TaNi2 (Fd-3m) / HSE / average volume per atom 12.6 Å^3/atom [expt.: TaNi2 (I4/mmm): volume 13.23 Å³/atom (diffraction)]
ordered Si0.25Ge0.75S2 (#121) / HSE06+D3(BJ) / enthalpy of formation -0.57 eV per atom
AlB4P5 (#160) / AM05 / density of states N(E) averaged over approximately EF ± 0.2 eV 0.090 states/eV per atom
A15 Nb / r²SCAN / density of states N(E) averaged over approximately EF ± 0.2 eV 1.357 states/eV per atom
MgCdZn2S4 (I-42m), +1.5% uniaxial strain along [110], other dimensions held / GGA-PBEsol (remark: without LO-TO splitting) / highest phonon wavenumber at q = 0 (without LO–TO splitting) 359 cm⁻¹
CMo2 (#164) / PET-OMAD-S (machine-learned potential) (remark: without LO-TO splitting) / highest phonon wavenumber at q = 0 (without LO–TO splitting) 636 cm⁻¹
Ga2InP3 (#44) / PET-OMat-S (machine-learned potential) / enthalpy of formation -0.35 eV per atom
Pt2ZrSe6 (#164) / r2SCAN+D3(BJ) / average volume per atom 22.5 Å^3/atom
Al3InN3As (#160) / HSE12s+SOC / computed E_gap 0.00 eV
Al2GaBSb4 (#6) / r²SCAN / d_avg (Sb site to first-shell neighbours) 2.530 angstrom
Lu3O4Br (#123), using the La3O4Br cell parameters / HSE / computed direct gap Eg,dir 3.686 eV
InSn2Au (#139), using the AuAg2In cell parameters / r2SCAN+D3(BJ)-ATM (remark: doubtful) / avg. Fermi velocity vF 14.89 10⁵ m/s